Computed values

Calculations on ordered ZrSnS₃.₅Se₀.₅ (space group P3m1) (P = 1 GPa) with r2SCAN+D3(BJ) yield a unit-cell edge length a of 3.664 Å, a unit-cell edge length c of 23.34 Å, a crystal density of 4.426 g/cc, an average nearest-neighbor distance of 2.570 Å, a d_min(Se–first shell) of 2.677 Å and a distance from Se to its farthest first-shell neighbor of 2.677 Å. With SevenNet-0+D3(BJ) (machine-learned potential), we obtain for indium phosphide (-1.5% uniaxial deformation along [110], cell otherwise fixed) a lowest optical-branch frequency at the BZ center (negative for an imaginary mode) of 280.1 cm⁻¹. With DFT (PBEsol), we obtain for S₄SnW (space group Imma) (-2% (001) biaxial strain) a distance from S to its farthest first-shell neighbor of 2.624 Å and a lattice strain perpendicular to the (001) planes of 1.366 %. Measurements on unstrained CuTi (P4/mmm) find a volume of 14.08 Å³/atom (diffraction). With EAM (force field), we obtain for CuTi (space group P6̄m2) (-0.8% (0001) biaxial strain) (remark: doubtful: it relaxed to a cell whose proportions differ from the given one's by over 8%) a volume of 14.9 Å^3/atom. With PET-OMat-S (machine-learned potential), we obtain for AlAsIn₂Sb₂ (space group F222) a volume of 25.2 Å^3/atom. Calculations on Ni₃P₄Ru₃ (space group Pmm2) with revPBE yield a net magnetic moment μ of 0.02 μ_B/atom. With PET-MAD-S 1.6 (machine-learned potential), we obtain for NbMo2Si6 (space group C2/m) a Voigt–Reuss–Hill shear modulus of 156.7 GPa and a Hill-averaged Young's modulus of 361.0 GPa. Measurements on NbS2 (3-layer polytype, R3m) find a highest zone-centre phonon of 450 cm⁻¹ (Raman spectroscopy). Calculations on niobium disulfide (space group P3̄m1) with GFN1-xTB (tight binding) (remark: without LO-TO splitting) yield a highest Γ-point phonon frequency of 354 cm⁻¹. In the lab, MnS (α, Fm-3m) at ambient pressure shows an ordered moment of 5 μB (for Mn, 4.2 K). Calculations on α-manganese sulfide (P = 6 GPa) with HSEsol (remark: not the ground state) yield a largest local spin magnetic moment μ_spin of 4.478 μB. Calculations on IrCoAl2 (space group P4/mmm) with DFT (PBE) (remark: doubtful: it includes the strain energy of another functional's geometry) yield a ΔEf of -0.78 eV/atom. Calculations on ordered Sn₀.₇₅Ge₀.₂₅O₂ (space group Pmmm) with r2SCAN meta-GGA (remark: doubtful: it includes the strain energy of another functional's geometry) yield an energy per atom referenced to the Pmm2 atomic arrangement of 13.05 meV/atom. With PBE+U, we obtain for Au₃Gd₃Sb₄ (space group I4̄3d) a net magnetic moment μ of 0.00 μ_B/atom. Calculations on As₂LaRu₃ (space group P6/mmm) (+1.6% (0001) biaxial strain) with DFT (PBEsol) yield a computed E_gap of 0.00 eV. Calculations on zirconium silicon selenide (space group P4/nmm) with DFT-LDA yield a computed E_gap of 0.00 eV. With PET-OMat-S+D3(BJ) (machine-learned potential), we obtain for tungsten disilicide (space group P6₄22) (at the lattice parameters of CrSi₂) a lowest optical-branch frequency at the BZ center (negative for an imaginary mode) of 165.7 cm⁻¹. Calculations on spinel CdIn2O4 (space group Fd-3m) (on the lattice of ZnIn2O4) with DFT (PBEsol) yield a computed E_gap of 1.15 eV.